First-principles data

Crystal, Space group, System, Functional, Remark, Result, expt.
MgPd3Cu2, P-3m1, -, rSCAN, -, calculated band gap 0.00 eV, -
intermetallic Rh2CoAl4, "P4/mmm, No. 123", -, MACE-MPA-0 (machine-learned potential), -, isotropic shear modulus μ (Hill approximation) 77.15 GPa; Young's modulus (Voigt–Reuss–Hill average) 198.8 GPa; C11 284.1 GPa; C12 77.22 GPa; C13 106.4 GPa; C33 258.2 GPa, -
C16H28CuN2O2, "C2/c, No. 15", -2.25% biaxial strain in the (100) plane, LDA+U, -, net spin moment 0.02 μB/atom, -
terbium platinum phosphide TbPtP, "F-43m, No. 216", -, PET-OMat-S (machine-learned potential), -, incompressibility 118 GPa, -
Mg5CrNi2O8, P4/mmm, -, r2SCAN, -, D(E) averaged from about 0.4 eV below to about 0.4 eV above E_F 0.147 states/eV per atom; degree of spin polarisation around E_F -53.81 %; largest on-site spin moment 3.098 μ_B, -
Pb4Sn4SeTe7, "R3m, No. 160", at 1.5 GPa, rSCAN, -, calculated smallest direct gap 0.428 eV, -
Hg3Cd3SSe5, "P3m1, No. 156", -, vdW-DF-cx, -, ΔH_f -0.41 eV per atom, -
SbCl3, "P-31m, No. 162", -, HSE06, -, calculated band gap 3.23 eV, -
HgPbS2, P-4m2, -, HSE06, -, V/N 30.6 Å3/atom, -
yttrium bismuth oxide Y2BiO2, "I4/mmm, No. 139", at 5 GPa, LDA, -, V/N 18.1 Å3/atom, -
intermetallic Sc4Ag2ZnAl, "R-3m, No. 166", -, MS-PBEl, -, calculated band gap 0.00 eV, -
C9H8INO2S, "P-1, No. 2", at 6 GPa, r²SCAN+D3(BJ), -, calculated smallest direct gap 2.782 eV, -
vanadium molybdenum chromium nitride V2MoCrN4, "P-6m2, No. 187", -, WC, -, D(E) averaged from about 0.2 eV below to about 0.2 eV above E_F 0.497 states/eV per atom, -
Ni4Cu5Sn3, P3m1, +0.5% biaxial strain in the (11-20) plane, r2SCAN, -, unit-cell edge length a 4.233 Å; lattice parameter c 10.38 Å; mass per unit volume 9.408 g/cm^3; ⟨d_NN⟩ 2.561 Å; shortest Cu–neighbor distance in the first coordination shell 2.541 Å; longest Cu bond length in the first coordination shell 2.972 Å, -
AgNi8In3, R3m, at 5 GPa, PBEsol, -, V/N 12.8 Å3/atom, -
intermetallic La2Zn5Al3, "P-4m2, No. 115", at 4.5 GPa, r2SCAN, -, volume change -5.171 %, -
ordered Mg0.4Hg0.6S, "I-4m2, No. 119", -, PET-OMAD-S (machine-learned potential), -, C44 23.78 GPa; Voigt-Reuss-Hill Poisson ratio ν_VRH 0.374; longitudinal sound velocity v_l (polycrystalline) 3.737 km/s; S-wave velocity of the polycrystalline material 1.675 km/s; θ_D from elastic constants 194.7 K, -
GeAs4STe6, "P-3m1, No. 164", +0.5% biaxial strain in the (0001) plane, HSE06, -, calculated band gap 0.50 eV, -
intermetallic BaAuSn3, "I4mm, No. 107", -2% biaxial strain in the (001) plane, HSE06, -, D(E) averaged from about 0.2 eV below to about 0.2 eV above E_F 0.204 states/eV per atom, -
D019 Ni3In, -, at 4 GPa, r2SCAN, -, net spin moment 0.21 μB/atom, -
BeZn4Se4Te, "R3m, No. 160", -, r2SCAN, -, directionally averaged hole effective mass (harmonic mean) 0.349 mₑ, -
calcium copper oxide CaCu2O3, "Pmmn, No. 59", "+1% biaxial strain in the (001) plane, other dimensions held", PBEsol, -, D(E) averaged from about 0.4 eV below to about 0.4 eV above E_F 0.288 states/eV per atom; strain energy E_s 1.838 meV/atom; direction-averaged in-plane stress σ_ip (positive for tension) 2.351 GPa, -
MgVBr6, R-3, "+3% biaxial strain in the (0001) plane, other dimensions held", r2SCAN, -, net spin moment 0.12 μB/atom, -
CuInSn6, R-3, "-3.6% uniaxial strain along [1-100], other dimensions held", BEEF-vdW, -, calculated band gap 0.00 eV, -
intermetallic Nb6GaBi, "Pm-3, No. 200", -, PET-MAD-S 1.6 (machine-learned potential), doubtful: the cell is unstable against strain in DFT, isotropic shear modulus μ (Hill approximation) 72.13 GPa; Young's modulus (Voigt–Reuss–Hill average) 185.6 GPa; C11 245.9 GPa; C12 94.37 GPa; C44 69.79 GPa; Voigt-Reuss-Hill Poisson ratio ν_VRH 0.286, -
KAgC2N2, "R-3m, No. 166", "-3% uniaxial strain along [1-100], other dimensions held", PBEsol, -, ⟨d_NN⟩ 1.581 Å; shortest Ag–neighbor distance in the first coordination shell 2.004 Å; longest Ag bond length in the first coordination shell 2.004 Å, -
C7H10O5, "P21, No. 4", at 6 GPa, PET-OMAD-S+D3(BJ) (machine-learned potential), without LO-TO splitting, ω_max(Γ) 3120 1/cm, -
intermetallic Y3TiCo8, "R3m, No. 160", -, optB88-vdW, -, net spin moment 0.00 μB/atom, -
molybdenum phosphide MoP2, "C2/m, No. 12", -2.4% uniaxial strain along [001], rev-vdW-DF2, -, calculated band gap 0.00 eV, "unstrained MoP2 (orthorhombic Cmc21): band gap 0 eV (metallic, no gap)"
alpha-HgS, -, -, vdW-DF3-opt1, -, C33 51.75 GPa; C44 19.25 GPa; Voigt-Reuss-Hill Poisson ratio ν_VRH 0.260, "C33 50.92 GPa (α (cinnabar), single crystal, constant electric field), C44 21.4 GPa (α (cinnabar), single crystal, constant electric field)"
intermetallic TiNbMo5, "Fmm2, No. 42", -, r2SCAN, -, D(E) averaged from about 0.2 eV below to about 0.2 eV above E_F 0.796 states/eV per atom, -
silver zirconium carbide AgZr3C2, "P63/mmc, No. 194", -, PET-OMat-S (machine-learned potential), -, V/N 16.0 Å3/atom, -